DFT results

crystal & space group & system & theory & remark & result & experiment \\
\hline
MoSi2-type Cr₂Al & - & [001] axis strained uniaxially by +1.5% & DFT (r2SCAN) & - & average transverse strain -0.369 % & - \\
Hf₂ZrNi₄As₄ & I4̄2m & - & DFT (r2SCAN) & doubtful & effective mass of electrons 0.59 m0 & - \\
alpha-cobalt metal & P6₃/mmc & - & DFT-LDA & doubtful & avg. Fermi velocity vF 3.627 10⁵ m/s & - \\
HfZrW₂C₄ & P2/m & - & r2SCAN+SOC & - & volume 11 Å^3/atom & - \\
MgV₃N & Pm3̄m & - & DFT (r2SCAN) & - & second-order elastic constant C44 92.36 GPa; highest spin magnetic moment among all atomic sites 0.818 μ_B; Poisson's ratio (Voigt–Reuss–Hill average) 0.389 & - \\
B2 ZnY & - & - & optB88-vdW & - & DOS within ~0.2 eV of EF 1.165 states/eV per atom; avg. Fermi velocity vF 2.911 10⁵ m/s; Hill-averaged shear modulus GH 32.38 GPa; E_VRH 82.79 GPa; second-order elastic constant C11 92.21 GPa; second-order elastic constant C12 47.33 GPa & C11 = 99.7 GPa (single crystal, single-crystal measurement), C12 = 46.5 GPa (single crystal, single-crystal measurement) \\
RhSb2 & P21/c & -2.4% uniaxial strain along [100] & DFT (r2SCAN) & - & longest center-to-vertex distance in the Sb coordination polyhedron 2.854 Å; average transverse strain 0.681 % & - \\
BaPdSe3 & P63/mmc & - & MACE-MPA-0 (machine-learned potential) & - & second-order elastic constant C11 56.86 GPa; second-order elastic constant C12 50.09 GPa; second-order elastic constant C13 24.91 GPa; second-order elastic constant C33 41.29 GPa; second-order elastic constant C44 -8.99 GPa & - \\
aluminium & - & at 5 GPa & DFT-LDA & doubtful: it includes the strain energy of another functional's geometry & H − H_bcc -112.0 meV/atom & - \\
neptunium(III) bromide & P6₃/m & - & DFT (PBEsol) & - & density 6.928 g/cm3; mean nearest-neighbour (NN) spacing 3.003 Å; a-axis length 7.787 Å; unit-cell parameter c 4.352 Å; average Br-site bond length (3 nearest neighbors) 3.026 Å & density = 6.62 g/cm³ (α, hexagonal), a = 7.917, c = 4.382 Å (diffraction) \\
dialuminum tritelluride & Imm2 & - & DFT (r2SCAN) & - & hole effective mass (harmonic mean over directions) 0.707 m0 & - \\
Pt & R-3m & -2% biaxial strain in the (0001) plane & hybrid DFT (HSE06) & - & calculated VBM–CBM gap 0.0 eV & unstrained Pt (phase not stated): band gap = 0 eV (a metal, no gap) \\